Formula  Symmetry  System  Functional  Remark  Highest zone-center phonon frequency [cm-1]  observed
monoclinic Mg3Sn2Te5  C2/m, #12  -  PET-OMAD-S (machine-learned potential)  without LO-TO splitting  208  -
tetragonal LaRhGe3  I4mm, #107  -  r2SCAN  without LO-TO splitting  255  highest zone-centre phonon = 267.1 cm⁻¹ (body-centred tetragonal, non-centrosymmetric, single crystal, 10 K, Raman scattering)
tetragonal Cd5Ag  P4/mmm, #123  -  MACE-MPA-0 (machine-learned potential)  without LO-TO splitting  117  -
rhombohedral zinc silicon nitride  R3m, #160  -  rev-vdW-DF2  without LO-TO splitting  982  -
trigonal Al3N2As  P3m1, #156  in the unit cell of Ga3N2As  MACE-MPA-0 (machine-learned potential)  without LO-TO splitting  738  -
tetragonal yttrium orthotantalate  P4/nbm, #125  -  PBEsol  without LO-TO splitting  789  YTaO4 (M fergusonite (monoclinic)): highest zone-centre phonon = 825 cm⁻¹ (Raman-active modes only, Raman spectroscopy)
rhombohedral Cd3ZnSeTe3  R3m, #160  -  SevenNet-0 (machine-learned potential)  without LO-TO splitting  187  -
rhombohedral HfNbC2  R3m, #160  -  PBEsol  without LO-TO splitting  688  -
tetragonal Ag2Cu  P4/nmm, #129  -  HSEsol  without LO-TO splitting  211  -
rhombohedral vanadium(II) oxide  R-3m, #166  -  rev-vdW-DF2  without LO-TO splitting  420  -
Pb3Sc4O9  R-3  on the lattice of Ba3Sc4O9  HSE06  without LO-TO splitting  708  -
trigonal GaAlNP  P3m1, #156  under uniaxial strain of -1.5% in the [11-20] direction  SevenNet-l3i5 (machine-learned potential)  without LO-TO splitting  658  -
hexagonal Hf5Zn  P-62m, #189  -  r2SCAN  without LO-TO splitting  157  -
Zn2Ge2P3Sb  C2  -3.6% uniaxial strain along [010], other dimensions held  PET-MAD-S 1.6 (machine-learned potential)  without LO-TO splitting  373  -
cubic K2HfWO6  Fm-3m, #225  -  HSE06  without LO-TO splitting  934  -
orthorhombic CsSnH  Ama2, #40  shear strain of +1.5% between the [010] and [100] directions  PBEsol  without LO-TO splitting  1522  -
CdPb3SSeTe2  Cm  -  r2SCAN  without LO-TO splitting  227  -
Ruddlesden-Popper Ba2ZrO4  I4/mmm  at 9 GPa  PBEsol  without LO-TO splitting  597  -
trigonal ZrPt2S2Se4  P3m1, #156  shear strain of +3% between the [11-20] and [1-100] directions  rVV10  without LO-TO splitting  299  -
trigonal TiMnTe4  P-3m1, #164  1.5 GPa  rVV10  without LO-TO splitting  268  -
rhombohedral CaYIrRh3  R3m, #160  shear strain of +3.6% between the [0001] and [1-100] directions  HSE06  without LO-TO splitting  255  -
tetragonal YAu2Si2  I4/mmm, #139  shear strain of +4.5% between the [110] and [001] directions  PBEsol  without LO-TO splitting  488  -
tetragonal zinc orthogermanate  I-42m, #121  -  r2SCAN+D3(BJ)-ATM  without LO-TO splitting  760  Zn2GeO4 (R-3): highest zone-centre phonon = 802 cm⁻¹ (micro-Raman)
cubic TaCr2Mn  F-43m, #216  (111) plane strained biaxially by -1.2%  HSE06  without LO-TO splitting  316  -
rhombohedral In4AlPSb4  R3m, #160  -  r2SCAN  without LO-TO splitting  317  -
K3In2Br5  I4/mmm  -  CAM-B3LYP  without LO-TO splitting  135  -
tetragonal CaPdAuP2  I-4m2, #119  -  PBEsol  without LO-TO splitting  451  -
MgAuF4  P21/c  -  SevenNet-l3i5 (machine-learned potential)  without LO-TO splitting  507  -
rhombohedral HgCd6SeTe6  R3m, #160  -  PET-OMat-S+D3(BJ) (machine-learned potential)  without LO-TO splitting  182  -
cubic LiAl2  Fm-3m, #225  -  vdW-DF  without LO-TO splitting  420  -
TaTiFe4  F-43m  -  GAM  doubtful; without LO-TO splitting  419  -
tetragonal BaCu3In  I4mm, #107  in the unit cell of BaAg3In  PET-MAD-S 1.6 (machine-learned potential)  without LO-TO splitting  143  -